{"formula": "FeAs2", "sg": "Pnnm", "xc": "r2SCAN", "enthalpy of formation [eV atom⁻¹]": -0.14, "experimental value": "formation enthalpy -86 kJ/mol (powder, high-temperature calorimetry by Stolyarova)"}
{"formula": "HgPb3S2Se2", "sg": "R3m", "xc": "r2SCAN+SOC", "remark": "doubtful", "electron effective mass m* [mₑ]": 0.26}
{"formula": "HgO", "sg": "P3_221", "xc": "BLYP+D3", "wavenumber of the lowest-lying optical phonon at the Brillouin zone centre (negative if imaginary) [cm-1]": 44.82}
{"formula": "cubic CaSiO3 perovskite", "sg": "Pm-3m", "xc": "MACE-MPA-0 (machine-learned potential)", "enthalpy of formation [eV atom⁻¹]": -2.94, "experimental value": "CaSiO3 (P-1): formation enthalpy -1635 kJ/mol (298 K, Kubaschewski's thermochemical tables)"}